Simulation summary

DFT-r2SCAN run on Bi5Ru2O12 (C2/m) finished: elongation of the equilibrium morphology = 1.14, average surface energy of the equilibrium crystal shape = 0.48 J m⁻²
DFT-r2SCAN run on (101) anatase TiO2 surface (I41/amd) finished: valence band maximum below the vacuum level = 7.74 eV; vs measured: ionisation energy 8.07 eV ((101) face, photoelectron spectroscopy)
HSE06 with spin-orbit coupling where it matters, at 300 K run on BaZnAsF (P4/nmm) finished: hole density-of-states effective mass (HSE06) = 1.19 m0
the study of adsorption in BEEF-vdW (on RPBE's structures) run on (114) Ru3Ir5 surface (I-4m2) finished: BEEF-vdW error estimate for E_ads(H) = 0.07 eV, BEEF-vdW error estimate for E_ads(S) = 0.18 eV, BEEF-vdW ensemble uncertainty in the adsorption energy difference between H and S = 0.15 eV
DFT-r2SCAN run on (011) BaIr2Si2 surface (P21/c) finished: ΔE_ads of undissociated CH4 at the r²SCAN level = -0.14 eV
r²SCAN+rVV10 run on Pb3GeTe4 (Pm-3m) finished: bulk modulus B = 46 GPa
DFT-r2SCAN run on Cr5Al8 (R3m) finished: magnetic moment per atom = 0.14 Bohr magnetons per atom
r²SCAN+rVV10 run on RbBa8Ag7Te8F8 (I-4m2), no spin finished: average volume per atom = 25.6 Å³ per atom
r²SCAN+rVV10 run on Na3Mg2SbS6 (C2/m) finished: calculated density = 3.01 g/cm3, energy relative to competing phases = -18 meV per atom, crystal binding energy relative to isolated atoms = 3.57 eV per atom
DFT-r2SCAN run on VMoC (P3m1), As_i center (remark: with the framework broken) finished: As binding energy (one added atom) = -3.96 eV
G₀W₀@r²SCAN run on Ba2CaO3 (P-3m1), start: r²SCAN finished: lowest direct QP gap from one-shot GW starting from r2SCAN = 4.41 eV, r2SCAN-based G0W0 direct–fundamental gap difference = 0.13 eV
r²SCAN+U run on BaAg2MnV2O8 (P-3), (0001) surface (remark: may be polar) finished: surface energy per unit area = 1.46 J m⁻²
RPA, on RPBE's structures run on Sc5ZrN4 (C2/m), (100) surface, sites: 1 finished: ΔE_O* (RPA) = -4.19 eV
r²SCAN, with faces that a learned potential relaxed and DFT didn't run on β-K2SO4 finished: 5 nm particle formation energy from slabs optimized with a machine learning potential rather than DFT = -1.998 eV per atom
DFT-r2SCAN run on hexagonal NbB2, dilute In impurity finished: ΔH_sol(In) = 4.02 eV, solution enthalpy ΔH_sol of In at the solid solubility limit = 4.02 eV, ΔV per In atom = 4.3 Å³
DFT-r2SCAN run on (100) YAg8 surface (I4/mmm) finished: surface energy per unit area = 1.00 J m⁻²
GW (G₀W₀@r²SCAN) run on LiScO2 (I41/amd) finished: calculated band gap = 6.78 eV
DFT-HSE06 run on BaZn(CN2)2 (Pbca) finished: calculated Eg (direct) = 5.10 eV
DFT-r2SCAN run on LiSrBS3 (Pnma) finished: ΔEf = -1.45 eV per atom
DFT-r2SCAN run on Fe3Ni3Pt2 (Pmmm) finished: magnetic moment per atom = 1.57 Bohr magnetons per atom
r²SCAN+U run on V25O32 (P1) finished: calculated density = 4.98 g/cm3, energy relative to competing phases = 11 meV per atom
DFT-r2SCAN run on Mo5B6 (Cmmm) finished: magnetic moment per atom = 0.00 Bohr magnetons per atom
r²SCAN, harmonic run on Ga2Si2O7 (C2/c) finished: frequency of the lowest-lying optic mode at the Brillouin-zone centre (r²SCAN, imaginary taken as negative) = 123 cm-1, largest vibrational wavenumber at the Brillouin-zone centre (r2SCAN, LO shift omitted) = 1121 cm-1, min. cell-doubling phonon freq. (r2SCAN, imaginary as negative) = 78 cm-1, r2SCAN most negative phonon frequency (0 if no imaginary modes) = 0 cm-1, highest phonon frequency calculated with r2SCAN = 1168 cm-1, ⟨ωph⟩ (r2SCAN) = 488 cm-1
DFT-r2SCAN run on Co3Pd (P63/mmc) finished: shear modulus μ = 79 GPa, Young's modulus E = 209 GPa